- (102)-oriented Ti3VMo surface (C2/m): r2SCAN surface energy 2.16 J/m2
- Mg2Rh3Sb (P-3m1): r2SCAN magnetic moment 0.00 μB/atom
- ilmenite-type magnesium metagermanate (R-3): optB86b-vdW magnetic moment 0.00 μB/atom
- (0001)-oriented ZrGa4C4 surface (P-3m1): RPBE (remark: on the Ga side of (0001), next to C and Ga) barrier to splitting gaseous H2 in RPBE 1.352 eV, transition-state energy for splitting H2 in RPBE 1.35 eV, energy of H2's fragments side by side in RPBE 0.37 eV
- (231)-oriented Zr3Se surface (P42/n): r2SCAN surface energy 1.51 J/m2
- Rb(O2)3 (C2/c): r2SCAN largest atomic moment 0.49 μB, magnetisation 0.00 T, lead of parallel spins over the best other order -7 meV per magnetic atom
- Ti3CdC2 (P63/mmc), (0001) surface: the study of a molecule's splitting in DFT (r2SCAN, on a path from the gas that only a learned potential relaxed) (remark: on the Ti side of (0001)) barrier to splitting gaseous H2O in r2SCAN 0.00 eV
- Pb6O(BO3)3Br (Pbcm): r2SCAN+rVV10 shear modulus 19 GPa, Young's modulus 49 GPa
- (11-1)-oriented Zn2InSb5 surface (Cm): RPBE surface energy 0.01 J/m2
- Rh2ZnGa (P4/mmm), (001) surface: r2SCAN surface energy 2.10 J/m2
- indium(III) antimonide-IV (Cmcm): r2SCAN+rVV10 calculated band gap 0.00 eV [experiment: InSb (sphalerite, F-43m): band gap 0.18 eV (at Γ)]
- Ag8In8OTe7Se8 (C2): HSEsol magnetic moment 0.00 μB/atom
- NaMo6Se8 (R-3): r2SCAN shear modulus 16 GPa, Young's modulus 42 GPa
- (010)-oriented V5AlC2 surface (Immm): r2SCAN work function 3.64 eV
- SrMgGe (Pnma): r2SCAN density 3.97 g/cm³, energy above competing phases 12 meV/atom, cohesive energy 3.09 eV/atom
- KPd2Sb (Pnma): r2SCAN density 6.73 g/cm³, energy above competing phases 77 meV/atom, cohesive energy 3.31 eV/atom, states at Fermi level 0.41 per eV per atom
- dolomite-type barium titanium borate (R-3): HSE06 with spin-orbit coupling where it matters, over all directions electron effective mass 2.50 m_e
- (100)-oriented NaZnGe surface (P21/c): r2SCAN work function 3.14 eV
- Ag8RuSb7S8 (P1): r2SCAN+rVV10 volume 25.0 Å³/atom
- Cu2InGaTe4 (I-4), (100) surface: r2SCAN+rVV10 surface energy 0.70 J/m2
- DyBiTe (P4/nmm), neutral Te vacancy: r2SCAN+rVV10 (remark: 4f moments left out) change of the net moment by a vacancy 0.00 μB
- FeCoSi (Pnma): PBEsol density 7.66 g/cm³, energy above competing phases 59 meV/atom
- K3NaSn3Se8 (P4/nbm): r2SCAN+rVV10 bulk modulus 20 GPa
- Hg2InSb5 (Cm): r2SCAN+rVV10 density 8.12 g/cm³, energy above competing phases 192 meV/atom, cohesive energy 2.12 eV/atom, states at Fermi level 0.50 per eV per atom
- (321)-oriented AcAu2Cd4 surface (I4/mmm): r2SCAN surface energy 0.63 J/m2
- PaSbO5 (C2/c): r2SCAN depth of the self-trapped hole's level 1.29 eV, hole self-trapping energy 0.37 eV
- Pb7BeSn24Te32 (R3m): r2SCAN density 6.50 g/cm³, energy above competing phases 16 meV/atom, cohesive energy 3.03 eV/atom
- half-Heusler MnPdSb (F-43m): r2SCAN largest atomic moment 4.18 μB, magnetisation 0.82 T, size of the spin polarisation at Fermi level 37 %, lead of parallel spins over the best other order 110 meV per magnetic atom [experiment: ordered moment 3.95 μB (half-Heusler, for Mn, spin moment only, XMCD sum rules), saturation moment per atom 1.32 μB (C1b)]
- orthorhombic Y2W3O12 (Pbcn): HSE06 calculated band gap 6.18 eV
- BaSrCeBiO6 (P-1): r2SCAN shear modulus 51 GPa, Young's modulus 134 GPa
- Ba2BiTaO6 (C2/m): HSE06 calculated least direct gap 3.56 eV [experiment: Ba2BiTaO6 (R-3): band gap 3.2 eV (film, 40 nm, optical absorption)]
- PtAl15W8O48 (C2): HSE06 formation energy -2.52 eV/atom